First-principles data

In experiments on unstrained Cu3PS4 (Pmn21), the volume is 17.52 Å³/atom (diffraction). According to r²SCAN, enargite-type Cu3PS4 (-1.5% (010) biaxial strain) has a volume of 16.9 Å³/atom.
At the MVS level, CFeMgNi2 (P4/mmm, No. 123) shows an average DOS within approximately ±0.2 eV of the Fermi level of 0.745 states/eV per atom, an electron spin polarization in an energy window around EF of -9.04 % and a largest atomic spin magnetic moment of 2.490 Bohr magnetons.
At the GGA-PBEsol level, Cd4S3Te (Cm, No. 8) (-0.5% [100] uniaxial strain) shows a lowest ω_opt(Γ) (< 0 if imaginary) of 29.11 cm⁻¹.
At the r2SCAN-L level, AlCu2Ru (Pmmm, No. 47) shows an average DOS within approximately ±0.2 eV of the Fermi level of 0.350 states/eV per atom and an avg. Fermi velocity vF of 5.024 10⁵ m/s.